Simulation summary

Compound & Symmetry & Case & Theory & Remark & Result & expt. \\
\hline
NiFe & P-6m2 & -2.4% uniaxial strain along [1-100] & GGA-PBEsol & - & cell volume per atom 11 Å3/atom & unstrained NiFe (P4/mmm): volume = 11.49 Å³/atom (diffraction) \\
Co3NiSi4 & R3 & at 6 GPa & r²SCAN & - & cell volume per atom 10 Å3/atom & - \\
CrTiCN & Cm & +3.6% uniaxial strain along [010] & revPBE & - & magnetic moment 0.0 Bohr magnetons per atom & - \\
Zr₂TiSiO₈ & I4̄m2 & - & GGA-PBEsol & - & density 4.628 g/cm^3; mean nearest-neighbour distance 1.783 angstrom; a-axis lattice constant 6.706 angstrom; c lattice constant 6.165 angstrom; average nearest-neighbor distance at the 8-coordinate Zr site 2.213 angstrom & - \\
ordered Ta₀.₅Nb₀.₅N & C2 & - & GGA-PBE & - & cell volume per atom 12 Å3/atom & - \\
HfNbSe₂Te₂ & - & 2D slab & GGA-PBEsol & - & N(E) within ~0.2 eV of EF 0.510 states/eV per atom & - \\
PdPtNi₆ & Pmm2 & - & LDA & - & magnetic moment 0.6 Bohr magnetons per atom & - \\
Ga₅SbSe₄Te₅ & Cm & - & MACE-MPA-0 (machine-learned potential) & doubtful: it relaxed to a cell whose proportions differ from the given one's by over 8% & incompressibility 18 GPa & - \\
MgTiTa₂O₈ & P2 & - & MACE-MPA-0 (machine-learned potential) & - & cell volume per atom 11 Å3/atom & - \\
NaPt₃C & P6/mmm & - & GGA-PBE & - & N(E) within ~0.2 eV of EF 0.222 states/eV per atom & - \\
hexagonal ZnS & - & -3% uniaxial strain along [11-20] & HSE06@PBE & - & computed energy gap 3.4 eV & unstrained ZnS (2H, P63mc): band gap = 3.91 eV (2 K, gap at Gamma) \\
Ga4As3Sb & Amm2 & - & GGA-PBE & - & cell volume per atom 25 Å3/atom & - \\